Calculated properties

Nb₂WAl (P4/mmm, no. 123) was studied in optPBE-vdW, where its lowest optical phonon at the zone centre (negative if imaginary) equals 145.6 cm⁻¹.

Hf₂AlO (P6₃/mmc, no. 194) was studied in WC, where its bulk modulus equals 159 GPa.

Within DFT (LDA), K₄NiPdTe₄ (C2/m, no. 12) (remark: doubtful: it includes the strain energy of another functional's geometry) is found to have a formation energy of -0.7 eV/atom.

Within DFT (LDA), Ba2BiTaO6 (R-3) (-2.4% uniaxial strain along [11-20], other dimensions held) (remark: doubtful: the cells may differ in a second way, such as a distortion that only some of them made, so their differences needn't come from the stated change) is found to have a calculated smallest direct gap of 2.310 eV. As measured, Ba2BiTaO6 (R-3) has a band gap of 3.2 eV (film, 40 nm, optical absorption).

Within DFT-r2SCAN, TaMoSi (P-62m, no. 189) is found to have a lattice constant a of 6.918 Å, a lattice constant c of 3.317 Å, a density of 11.05 g/cm³ and a mean distance to the nearest neighbour of 2.558 Å.

BaPtO₃ (P6₃22, no. 182) was studied in DFT-PBEsol, where its volume equals 17 Å³/atom.

MnPd (P4/mmm, no. 123) (at a pressure of 3 GPa) was studied in WC (remark: not the ground state), where its mean Fermi velocity equals 5.980 10⁵ m/s, its spin polarisation near the Fermi level equals -36.54 % and its largest spin moment on one atom equals 3.862 μB. As measured, MnPd (CuAuI type, P4/mmm) at ambient pressure has an ordered moment of 4.4 μB (for Mn, 298 K, neutron diffraction).

Within r2SCAN+D3(BJ), CaCdC₂O₆ (R-3, no. 148) is found to have a volume of 12 Å³/atom.

CaMn2O3 (Cmmm) (on the lattice of CaCu2O3) was studied in DFT-r2SCAN, where its magnetic moment equals 1.2 μB/atom.

Pd₃Sb₂Sn₃ (R-3m, no. 166) was studied in PET-OMAD-S (machine-learned potential), where its volume equals 21 Å³/atom.

Within DFT-r2SCAN, K5AgO2Te (P4/mmm) is found to have an electron effective mass of 1.13 m_e.

Within r2SCAN-L, Ni (Pm-3n) is found to have a volume of 11 Å³/atom. In the lab, Ni (Fm-3m) shows a volume of 10.94 Å³/atom (diffraction).